First-principles data

ordered Zr₂Te₂.₅S₀.₅ (C2/m), (010) in-plane biaxial strain of -3% / r2SCAN / calculated bandgap energy: 0.0 eV
In₂Al₂PAs₃ (Cmm2), +3% biaxial (001) strain at constant perpendicular cell length / HSE03 / calculated bandgap energy: 1.2 eV
Cd₂GeSe₄ (Aem2) / HSE06 / calculated bandgap energy: 0.5 eV
Al₃GeN (Pm3̄m), under 12 GPa / HSE06 / calculated bandgap energy: 0.0 eV
BaRu2Ge2 (Fddd), +3% biaxial strain in the (010) plane / PBEsol / calculated bandgap energy: 0.0 eV
CaAg2S2 (P-3m1) / TASK / calculated bandgap energy: 2.0 eV
Ni3Sn (P63/mmc), at 2 GPa / HSE06 / calculated bandgap energy: 0.0 eV [expt.: Ni3Sn (P63/mmc) at ambient pressure: band gap 0 eV (a metal, no gap)]
LiNbIrGa (F-43m) / HSE06 / calculated bandgap energy: 1.0 eV
In3P2Sb (I4/mmm), at 3 GPa / HSE06 / calculated bandgap energy: 0.0 eV
ScHf₅ (Cm), under 1 GPa / LDA / calculated bandgap energy: 0.0 eV
TlPbGeO₃F (P6̄m2) / SCAN0 / calculated bandgap energy: 4.2 eV
CsRuO3 (R-3m), on the lattice of RbRuO3 / r2SCAN / calculated bandgap energy: 0.0 eV
MoCo₃B₂ (P6/mmm), cell parameters taken from NbCo₃B₂ / vdW-DF2 / calculated bandgap energy: 0.0 eV
RbKNaCuF6 (F-43m) / HSE06 / calculated bandgap energy: 3.9 eV
Ca2NiPdO6 (R-3), R-3 order with 0% unlike pairs / HSE06 / calculated bandgap energy: 2.3 eV
Cs₄SrCaMg₂Bi₄ (P1) / LDA / calculated bandgap energy: 0.5 eV
RbAg₂PS₄ (I4̄2m), cell parameters taken from KAg₂PS₄ / r²SCAN+D3(BJ) / calculated bandgap energy: 1.6 eV
SrZrO₃ (strontium zirconate) (R3̄c) / HSE12s / calculated bandgap energy: 5.5 eV
ordered Mg₀.₅Zn₀.₅Se (Pmn2₁) / HSE06 / calculated bandgap energy: 2.9 eV
In₄Ga₂Se₅S (P3m1), -2.4% strain applied along the [11̄00] axis / B3PW91 / calculated bandgap energy: 1.7 eV
C10H8N2O2Te (P-1) / PBEsol+D3(BJ) / calculated bandgap energy: 1.6 eV
Br3F (Cmc21), at 2 GPa / HSE06+D3 / calculated bandgap energy: 2.7 eV
Li₂Al₂SeS₃ (Fmm2), ordered, space group P1, 67% unlike pairs / optB88-vdW / calculated bandgap energy: 2.8 eV
TlNiInF₆ (P312) / PBEsol / calculated bandgap energy: 1.5 eV
IrCoCu₂Al₆ (P3̄m1), ordered, space group P3̄m1, 33% unlike pairs / HSEsol / calculated bandgap energy: 0.0 eV
C₆H₈N₂O₂ (P2₁/c), +2% biaxial (010) strain at constant perpendicular cell length / HSE06+D3 / calculated bandgap energy: 3.3 eV
Y₂PbC (P6₃/mmc) / HISS / calculated bandgap energy: 0.0 eV
TaMoC₂ (P6̄m2), under +2.25% shear between [0001] and [112̄0] / HSE06 / calculated bandgap energy: 0.0 eV
InAl₂As₃ (Cm), Imm2 site ordering / PBEsol / calculated bandgap energy: 1.0 eV
B8 beryllium telluride, under 5 GPa / HSE06 / calculated bandgap energy: 0.0 eV [expt.: BeTe (zinc blende, F-43m) at ambient pressure: band gap 2.8 eV (300 K, indirect, optical reflection)]
triclinic silver dimolybdate, (100) in-plane biaxial strain of -2% / r²SCANh / calculated bandgap energy: 3.1 eV [expt.: unstrained Ag2Mo2O7 (P-1): band gap 2.63 eV (diffuse reflectance)]
CoPtAg₂Al₄ (P4mm) / HSE06 / calculated bandgap energy: 0.0 eV